Computed values

C28H20F4N6 (P21/m), at 3 GPa / optPBE-vdW (remark: doubtful: the cell isn't fully relaxed) / calculated band gap: 0.1 eV; vs experimental value: C28H20F4N6 (P21/m) at ambient pressure: optical gap = 0.81 eV (optical charge-transfer band)
Cs2UO2Cl4 (C2/m), biaxially strained by +4.5% in the (010) plane / r2SCAN / calculated band gap: 2.6 eV
Ti2Cl3Br3 (Amm2) / rev-vdW-DF2 (remark: doubtful: the gap is so narrow that the bands may be crossed or inverted) / calculated band gap: 0.1 eV
ZrTi2PtSi4 (Pm), +0.8% biaxial strain in the (001) plane / PBEsol / calculated band gap: 0.0 eV
TiNb2WCo2 (I4mm), biaxially strained by +3% in the (001) plane / HISS / calculated band gap: 0.0 eV
C6H4ClN3 (P-1), at a pressure of 0.5 GPa / HSE06+D3(BJ) / calculated band gap: 3.7 eV
Sn3P4 (P-43m) / B3LYP / calculated band gap: 1.6 eV
L10 VRh, -1% [100] uniaxial strain / HSE06 / calculated band gap: 0.0 eV
Hf3TiRh4As4 (Pm), constrained to the Hf3TiRh4Si4 lattice / r2SCAN / calculated band gap: 0.0 eV
Ir4B (R-3m) / LDA / calculated band gap: 0.0 eV
laitakarite (Bi4Se3) / WC / calculated band gap: 0.0 eV
Pt2PdNiSi4 (Pm) / LAK / calculated band gap: 0.0 eV
In2Te3 (Cmc21), biaxially strained by +0.5% in the (001) plane / HSE12 / calculated band gap: 1.0 eV; vs experimental value: unstrained In2Te3 (α, F-43m): band gap = 1.1 eV (298 K)
Fe3Co2PdNi6 (Pmm2) / HSE06 / calculated band gap: 0.0 eV
CoIrHf3Si4 (Cm) / r2SCAN / calculated band gap: 0.0 eV
HgGeSe (Pmn21), biaxially strained by +1.2% in the (001) plane / HSE06 / calculated band gap: 0.0 eV
MoSbF6 (P3) / PBEsol (remark: not the ground state) / calculated band gap: 1.3 eV
C4H6N2O4 (P-1), at 1 GPa / HSE06+D3(BJ) / calculated band gap: 4.6 eV
CuInSn6 (R-3), -2.4% [1-100] uniaxial strain / r2SCAN+SOC / calculated band gap: 0.0 eV
CaRuO4 (I41/amd), -2% biaxial strain in the (001) plane / PBEsol+DMFT / calculated band gap: 0.0 eV
NbMo2Si3C6 (P3m1) / LDA / calculated band gap: 0.0 eV
PdCrS4 (P2/m) / HSE06 / calculated band gap: 0.0 eV
W3TiSe8 (P-6m2) / rev-vdW-DF2 / calculated band gap: 0.0 eV
In4SnC2Se (P-6m2) / TPSS / calculated band gap: 0.0 eV